Simulation summary

When ordered Ta₀.₂₅Nb₀.₇₅N [P3m1] is calculated with PET-OMAD-S (machine-learned potential), the Voigt–Reuss–Hill shear modulus is 124.6 GPa, the Young's modulus (Voigt–Reuss–Hill average) is 328.9 GPa, the elastic stiffness c11 is 421.3 GPa, the elastic stiffness c12 is 213.2 GPa, the elastic stiffness c13 is 247.2 GPa and the elastic stiffness c33 is 497.7 GPa. We ran PET-OMat-S (machine-learned potential) on Fe4Co2PtNi [C2/m] and found that its Voigt–Reuss–Hill shear modulus is 61.70 GPa, its Young's modulus (Voigt–Reuss–Hill average) is 163.4 GPa, its VRH Poisson's ratio is 0.324, its longitudinal wave velocity of the polycrystalline aggregate is 4.795 km/s, its polycrystalline transverse sound velocity is 2.448 km/s and its Debye temperature from elastic constants is 356.7 K. When indium iron oxide (InFeO₃) [R32] is calculated with SevenNet-0 (machine-learned potential), the Voigt–Reuss–Hill shear modulus is 57.36 GPa, the Young's modulus (Voigt–Reuss–Hill average) is 154.2 GPa, the VRH Poisson's ratio is 0.344, the longitudinal wave velocity of the polycrystalline aggregate is 6.306 km/s, the polycrystalline transverse sound velocity is 3.073 km/s and the Debye temperature from elastic constants is 449.5 K. We ran MACE-MPA-0 (machine-learned potential) on Ga₁₂P₆BiSb₄As [Cm] and found that its Voigt–Reuss–Hill shear modulus is 27.11 GPa, its Young's modulus (Voigt–Reuss–Hill average) is 69.90 GPa, its VRH Poisson's ratio is 0.289, its longitudinal wave velocity of the polycrystalline aggregate is 4.288 km/s, its polycrystalline transverse sound velocity is 2.335 km/s and its Debye temperature from elastic constants is 265.4 K. When cesium silver bismuth antimonide (Cs₂AgBiSb₂) [P-4m2] is calculated with PET-MAD-S 1.6 (machine-learned potential), the Voigt–Reuss–Hill shear modulus is 7.25 GPa, the Young's modulus (Voigt–Reuss–Hill average) is 19.13 GPa, the elastic stiffness c11 is 27.60 GPa, the elastic stiffness c12 is 16.49 GPa, the elastic stiffness c13 is 10.63 GPa and the elastic stiffness c33 is 28.79 GPa. When PbSnO2 [P4/nmm] is calculated with r2SCAN+rVV10, the Voigt–Reuss–Hill shear modulus is 20.99 GPa, the Young's modulus (Voigt–Reuss–Hill average) is 53.45 GPa, the elastic stiffness c11 is 90.44 GPa, the elastic stiffness c12 is 83.48 GPa and the elastic stiffness c13 is 18.52 GPa. We ran PET-OMAD-S+D3(BJ) (machine-learned potential) on Tl3Ga3Se5Te [Cm] and found that its Voigt–Reuss–Hill shear modulus is 17.99 GPa, its Young's modulus (Voigt–Reuss–Hill average) is 45.87 GPa and its VRH Poisson's ratio is 0.275. We ran MACE-MPA-0 (machine-learned potential) on lithium bismuth zirconium oxide (LiBiZr₂O₆) [R3] and found that its Voigt–Reuss–Hill shear modulus is 34.42 GPa, its Young's modulus (Voigt–Reuss–Hill average) is 90.59 GPa, its elastic stiffness c11 is 149.4 GPa, its elastic stiffness c12 is 59.37 GPa, its elastic stiffness c13 is 40.61 GPa and its elastic stiffness c33 is 157.9 GPa. We ran MACE-MPA-0 (machine-learned potential) on strontium metaplumbate [Pm-3m] and found that its Voigt–Reuss–Hill shear modulus is 57.46 GPa, its Young's modulus (Voigt–Reuss–Hill average) is 147.1 GPa, its elastic stiffness c11 is 223.1 GPa, its elastic stiffness c12 is 55.45 GPa, its elastic stiffness c44 is 44.44 GPa and its VRH Poisson's ratio is 0.280. We ran GGA-PBE on NaSbTe₂ [R-3m] and found that its Voigt–Reuss–Hill shear modulus is 16.61 GPa, its Young's modulus (Voigt–Reuss–Hill average) is 41.59 GPa, its VRH Poisson's ratio is 0.252, its longitudinal wave velocity of the polycrystalline aggregate is 3.151 km/s and its polycrystalline transverse sound velocity is 1.814 km/s. When MoCd3 [Pm-3m] is calculated with PET-OMat-S (machine-learned potential), the Voigt–Reuss–Hill shear modulus is 55.11 GPa, the Young's modulus (Voigt–Reuss–Hill average) is 142.5 GPa, the elastic stiffness c11 is 157.2 GPa, the elastic stiffness c12 is 93.83 GPa, the elastic stiffness c44 is 79.85 GPa and the VRH Poisson's ratio is 0.293. We ran GGA-PBE on ordered Ga₀.₅Al₀.₅P [Pmn2₁] and found that its Voigt–Reuss–Hill shear modulus is 48.95 GPa, its Young's modulus (Voigt–Reuss–Hill average) is 121.9 GPa, its VRH Poisson's ratio is 0.245, its hardness (Vickers, empirical estimate) is 7.391 GPa and its longitudinal wave velocity of the polycrystalline aggregate is 6.782 km/s. When ZB gallium monoarsenide is calculated with GGA-PBE, the Voigt–Reuss–Hill shear modulus is 40.59 GPa, the Young's modulus (Voigt–Reuss–Hill average) is 99.65 GPa, the elastic stiffness c11 is 99.35 GPa, the elastic stiffness c12 is 41.70 GPa and the elastic stiffness c44 is 51.07 GPa. Experimentally, it has a shear modulus of 47 GPa (polycrystal, 298 K), a Young's modulus of 116 GPa, a C11 of 118.8 GPa (single crystal, 293 K, ultrasonic), a C12 of 53.8 GPa (zinc blende, 300 K) and a C44 of 59.4 GPa (at room temperature, on a single crystal). We ran GGA-PBEsol on spinel cadmium dichromium tetraoxide and found that its Voigt–Reuss–Hill shear modulus is 54.54 GPa, its Young's modulus (Voigt–Reuss–Hill average) is 148.9 GPa, its elastic stiffness c11 is 230.3 GPa, its elastic stiffness c12 is 161.2 GPa and its elastic stiffness c44 is 74.08 GPa. When ordered InAs₀.₇₅P₀.₂₅ [P-43m] is calculated with GGA-PBE (remark: doubtful), the Voigt–Reuss–Hill shear modulus is 19.94 GPa, the Young's modulus (Voigt–Reuss–Hill average) is 52.94 GPa, the elastic stiffness c11 is 69.75 GPa, the elastic stiffness c12 is 41.86 GPa, the elastic stiffness c44 is 25.34 GPa and the VRH Poisson's ratio is 0.328. When ordered HfS₀.₅Se₁.₅ [P-3m1] (P-3m1 site ordering, fraction of unlike pairs = 25%) is calculated with PET-MAD-S 1.6+D3(BJ) (machine-learned potential), the Voigt–Reuss–Hill shear modulus is 23.00 GPa, the Young's modulus (Voigt–Reuss–Hill average) is 56.45 GPa, the maximum phonon frequency at Γ (simulation cell) is 301.2 cm⁻¹, the energy difference ΔE with respect to the P3m1 ordered configuration is 0.023 meV atom⁻¹ and the VRH Poisson's ratio is 0.227. When zirconium silicon selenide [P4/nmm] is calculated with GGA-PBEsol, the Voigt–Reuss–Hill shear modulus is 82.03 GPa, the Young's modulus (Voigt–Reuss–Hill average) is 200.1 GPa, the elastic stiffness c11 is 237.3 GPa, the elastic stiffness c12 is 72.37 GPa, the elastic stiffness c13 is 80.98 GPa and the elastic stiffness c33 is 149.0 GPa. When Be3Hg2ZnTe6 [P3m1] is calculated with PET-MAD-S 1.6 (machine-learned potential), the Voigt–Reuss–Hill shear modulus is 23.54 GPa, the Young's modulus (Voigt–Reuss–Hill average) is 60.49 GPa, the elastic stiffness c11 is 73.43 GPa, the elastic stiffness c12 is 31.24 GPa, the elastic stiffness c13 is 26.81 GPa and the elastic stiffness c33 is 109.4 GPa. We ran r²SCAN on strontium lead tin oxide (SrPbSn₂O₆) [P4/mmm] and found that its Voigt–Reuss–Hill shear modulus is 97.18 GPa, its Young's modulus (Voigt–Reuss–Hill average) is 244.6 GPa, its elastic stiffness c11 is 313.3 GPa, its elastic stiffness c12 is 96.56 GPa and its elastic stiffness c13 is 96.50 GPa. When InBPAs [Pmm2] is calculated with GGA-PBE, the Voigt–Reuss–Hill shear modulus is 42.82 GPa and the Young's modulus (Voigt–Reuss–Hill average) is 109.4 GPa. When ordered Cd₀.₂₅Zn₀.₇₅S₀.₇₅Se₀.₂₅ [P3m1] is calculated with PET-OMat-S (machine-learned potential), the Voigt–Reuss–Hill shear modulus is 26.01 GPa, the Young's modulus (Voigt–Reuss–Hill average) is 68.28 GPa, the elastic stiffness c11 is 94.73 GPa, the elastic stiffness c12 is 45.55 GPa, the elastic stiffness c13 is 37.11 GPa and the elastic stiffness c33 is 119.0 GPa. When wurtzite cadmium(II) telluride [P6₃mc] (B4-type starting model) is calculated with MACE-MPA-0 (machine-learned potential), the Voigt–Reuss–Hill shear modulus is 11.72 GPa, the Young's modulus (Voigt–Reuss–Hill average) is 31.44 GPa, the elastic stiffness c11 is 49.78 GPa, the elastic stiffness c12 is 28.60 GPa, the elastic stiffness c13 is 20.29 GPa and the elastic stiffness c33 is 60.00 GPa. Measurements on CdTe (F-43m) find a shear modulus of 14.2 GPa and a Young's modulus of 38 GPa (polycrystal, 298 K). We ran MACE-MPA-0 (machine-learned potential) on Y₄Sb₂O [I4/mmm] and found that its Voigt–Reuss–Hill shear modulus is 31.08 GPa, its Young's modulus (Voigt–Reuss–Hill average) is 82.19 GPa, its elastic stiffness c11 is 142.6 GPa, its elastic stiffness c12 is 59.43 GPa, its elastic stiffness c13 is 48.72 GPa and its elastic stiffness c33 is 104.7 GPa. We ran MACE-MPA-0 (machine-learned potential) on GePb9 [R3m] and found that its Voigt–Reuss–Hill shear modulus is 5.33 GPa, its Young's modulus (Voigt–Reuss–Hill average) is 15.06 GPa, its elastic stiffness c11 is 36.53 GPa, its elastic stiffness c12 is 24.79 GPa, its elastic stiffness c13 is 23.91 GPa and its elastic stiffness c33 is 39.32 GPa.